compound, symmetry, system, method, remark, V/N [Å3/atom], experiment
LaBCO (Ba2LaCu3O7), Pmmm, +1.5% equibiaxial strain in (001), PET-OMat-S (machine-learned potential), -, 14.5, -
MgNiH2, P4/mmm, +1% equibiaxial strain in (001), PBE, -, 8.9, -
ordered W0.25Mo0.75S2, P-6m2, -, GFN1-xTB (tight binding), doubtful: it relaxed to a cell whose proportions differ from the given one's by over 8%, 17.6, -
Fe5Co3, Cmmm, -0.75% equibiaxial strain in (001), MEAM (force field), -, 11.4, -
Ga5AlPAs5, P3m1, +1.5% strain applied along the [1-100] axis, PBE, -, 23.4, -
ordered In0.5Ga0.25Al0.25P, R3m, -, SevenNet-l3i5 (machine-learned potential), -, 23.5, -
Pd3Rh3SbBi5, Cm, +2.4% strain applied along the [010] axis, PBE, -, 22.2, -
WMo3N4, P2/m, -, PBEsol, -, 9.8, -
Nb3W3C5, Cm, -0.8% equibiaxial strain in (001), r2SCAN, -, 11.6, -
Fe9NiPtPd, Pm, -, PBEsol, -, 12.0, -
CaLaCr2O6, Pc, -, PBE+U, -, 11.6, -
Pb2AsNbO6, Pmm2, -, SevenNet-0 (machine-learned potential), doubtful: it relaxed to a cell whose proportions differ from the given one's by over 8%, 16.2, -
RuCo2NiSi8, Cmmm, +1% equibiaxial strain in (001), PBEsol, -, 13.4, -
Na3TaNb2O9, P-3m1, at 5 GPa, PBE, -, 12.3, -
Sr3Zr3In2C2, P-4m2, -, MACE-MPA-0 (machine-learned potential), -, 24.1, -
ordered Sc0.5In0.5N, Pmm2, +0.75% equibiaxial strain in (001), PBEsol, -, 12.0, -
B20 RuGe, P213, -, PBEsol, -, 14.1, -
MnBi, P63/mmc, -, PET-OMat-S (machine-learned potential), -, 23.2, volume = 24.50 Å³/atom (diffraction)
Zn6SeS2Te3, P31m, -0.8% equibiaxial strain in (0001), PET-OMat-S (machine-learned potential), -, 25.1, -
AlBNSb, P-6m2, -, r2SCAN+D3(BJ)+SOC, -, 17.0, -
Cu2NiIn, F-43m, -, WC, -, 13.3, -
zirconium(IV) selenide (ZrSe2), P4_2/nmc, -, MACE-MPA-0 (machine-learned potential), -, 24.3, -
CdHgSeTe, R3m, -, CHGNet 0.3.0 (machine-learned potential), -, 33.2, -
Mn2CoO3, Immm, -2.4% equibiaxial strain in (001), PBEsol, -, 9.5, -
W6Mo, Fmmm, -1% equibiaxial strain in (010), EAM (force field), -, 15.7, -
Cd3PBi, P3m1, at 2 GPa, CHGNet 0.3.0 (machine-learned potential), -, 25.5, -
GaSc4Al2N7, I4mm, -, PBE, -, 10.6, -
La3Mn3Al2C2, P-4m2, -, PBEsol, -, 19.1, -
MgCd2Se3, Cmc2_1, -, PBEsol, -, 27.5, -
LuYO3, P3m1, -1% strain applied along the [11-20] axis, PBEsol, -, 12.8, -
TiTaMo6, P4/mmm, at 3 GPa, PBE, -, 15.8, -
Y3Sc2InSb6, P3m1, -, PBEsol, -, 27.1, -